With PBEsol, we obtain for C$_2$NbZr (R-3m) a volume per atom of 11.8 Å3/atom.
With PBE, we obtain for Al$_8$Co$_4$Hf (I4/mmm) a DOS near E$_F$ (about ±0.4 eV) of 0.649 states/eV per atom.
Calculations on Ge$_2$O$_6$TiZr (Pmm2) with HSE06 yield a calculated minimum direct band gap of 3.201 eV.
Calculations on Co2Ni3Si10 (Immm) (+3% uniaxial strain along [100]) with SevenNet-l3i5 (machine-learned potential) yield a volume per atom of 13.1 Å3/atom.
With LAK, we obtain for HfTiIr2Si4 (Pm) (at 6 GPa) a DOS near E$_F$ (about ±0.2 eV) of 0.473 states/eV per atom.
Calculations on SiSn (Pmma) with SevenNet-l3i5 (machine-learned potential) yield a bulk modulus B$_0$ of 59 GPa.
With PBE, we obtain for NbReS$_2$Se$_2$ (P-6m2) (at 6 GPa) (remark: doubtful) a N(E$_F$) of 0.559 states/eV per atom.
With GFN1-xTB (tight binding), we obtain for Nb (Fm-3m) an E − E$_{bcc}$ of 158.3 meV atom⁻¹.
With vdW-DF-cx, we obtain for layered LiCoO2 (R-3m) (+1% [0001] uniaxial strain) a softest optical mode frequency at q = 0 (negative if unstable) of 288.5 cm⁻¹.
Calculations on HSe (P4$_1$2$_1$2) with LDA yield a C$_{13}$ of 15.38 GPa, a C$_{33}$ of 30.34 GPa, a C$_{44}$ of 22.22 GPa and a ν$_H$ of 0.249.
With LDA, we obtain for BaSrTi2O6 (P4/mmm) (+0.75% biaxial strain in the (001) plane) an a-axis lattice constant of 5.571 Å, a lattice parameter c of 3.885 Å, a theoretical density of 5.739 g/cm^3, a mean NN distance of 2.118 Å, a shortest center-to-vertex distance in the Sr coordination polyhedron of 2.742 Å and a d$_{max}$ from Sr to its first coordination shell of 2.785 Å.
Calculations on a freestanding sheet of MoSe$_2$ (-2.4% uniaxial strain in its plane, at right angles to a shortest lattice vector) with PBEsol (remark: without LO-TO splitting) yield a highest phonon wavenumber at q = 0 (without LO–TO splitting) of 358 cm⁻¹.
With WC, we obtain for GeMgMn (P4/nmm) (-2.25% uniaxial strain along [001]) a net magnetic moment μ of 0.66 Bohr magnetons per atom.
With PBE, we obtain for PtSi (P213) a volume per atom of 15.3 Å3/atom. Experiment gives PtSi (Pnma) a volume of 14.79 Å³/atom (diffraction).
Calculations on AuNaTe$_4$ (P2/c) with PBE yield a volume per atom of 34.0 Å3/atom.
Calculations on m-HfO$_2$ with MACE-MPA-0 (machine-learned potential) yield a volume per atom of 11.8 Å3/atom. Experiment gives it a volume of 11.53 Å³/atom (diffraction).
Calculations on Al$_2$CS (R-3m) (+0.5% uniaxial strain along [1-100]) with SevenNet-l3i5 (machine-learned potential) yield a ΔE vs. the undeformed cell of 0.194 meV atom⁻¹ and an applied uniaxial stress (σ > 0 for tension) of 1.009 GPa.
Calculations on FeKTe$_2$ (C2/c) with PBE yield a formation energy of -0.47 eV/atom.
Calculations on a freestanding sheet of Pt$_2$S$_6$V with PBE yield a mean NN distance of 2.398 Å, a vertical height h between the lowest and highest atoms of 2.707 Å, an a-axis lattice constant of 3.493 Å, a unit cell dimension b of 18.07 Å and an avg. NN distance at the S site (3 neighbors) of 2.403 Å.
With PBEsol, we obtain for HgMgSe2 (P63mc) a ΔE relative to P3m1 of 6.49 meV atom⁻¹.
With r2SCAN, we obtain for CGe$_4$Sn (P2$_1$) a volume per atom of 20.0 Å3/atom.
With rSCAN, we obtain for Ru$_3$TaTi$_2$ (P4/mmm) a DOS near E$_F$ (about ±0.2 eV) of 0.461 states/eV per atom.
Calculations on C$_3$Si$_2$Sn (Cm) with PBE yield an average electron effective mass of 0.32 mₑ.
With HSE03, we obtain for Cd$_8$Se$_3$Te$_5$ (Pm) a calculated bandgap of 0.95 eV.
With PBE, we obtain for GeMgN$_2$ (R3m) (+1% biaxial strain in the (0001) plane) a strain perpendicular to the (0001) plane of -0.350 %.
Calculations on SSn$_4$Te$_7$ (P3m1) with rev-vdW-DF2 yield a DOS near E$_F$ (about ±0.4 eV) of 0.583 states/eV per atom.
With GFN1-xTB (tight binding), we obtain for NbTiS4 (P-6m2) (remark: doubtful: it relaxed to a cell whose proportions differ from the given one's by over 8%) a volume per atom of 16.4 Å3/atom.
With LDA, we obtain for InBAl2As4 (Pm) (-2.4% uniaxial strain along [100], other dimensions held) (remark: doubtful) an average electron effective mass of 0.39 mₑ.
With PW91, we obtain for a freestanding sheet of PtS$_2$ (on the lattice of PtSe2) an E$_{vac}$ − E$_{CBM}$ of 4.86 eV.
With SevenNet-0 (machine-learned potential), we obtain for Ge$_2$Se$_3$Sn (Cm) (-1.6% biaxial strain in the (001) plane) a ΔE vs. the undeformed cell of 1.555 meV atom⁻¹ and a mean in-plane stress (negative in compression) of -0.595 GPa.
With PBE, we obtain for HfO$_6$RuSr$_2$ (P4/mmm) (remark: doubtful: it includes the strain energy of another functional's geometry) a formation energy of -2.66 eV/atom.
Calculations on Ag$_5$Au$_4$Sn$_3$ (P3m1) with vdW-DF-cx yield a formation energy of -0.07 eV/atom.